Calculated properties

Compound	Space group	Method	V/N [Å³/atom]	experiment
Nb2CN	P-3m1	SevenNet-l3i5 (machine-learned potential)	11	-
orthorhombic GeSe	-	rev-vdW-DF2	24	volume = 22.91 Å³/atom (diffraction)
Ba6SiGeI4	Fdd2	SevenNet-0 (machine-learned potential)	46	-
gamma-TiCu	-	DFT (LDA)	13	volume = 14.22 Å³/atom (diffraction)
PdNi6AgIn4	Pmm2	DFT (PBE)	17	-
B20 OsSi	-	PET-OMat-S (machine-learned potential)	14	volume = 13.22 Å³/atom (diffraction)
Zr4S5O3	Pm	DFT (r2SCAN)	19	-
Cs2AgTiF6	Fm-3m	DFT (PBE)	19	-
HgZnSe2	P3m1	DFT (PBE)	27	-
Si6Ge3CSn2	Cm	PET-OMat-S (machine-learned potential)	21	-
TaNbCN	Cm	DFT (PBE)	11	-
TaVO5	P21/m	DFT (PBEsol)	13	TaVO5 (Pnma): volume = 16.19 Å³/atom (diffraction)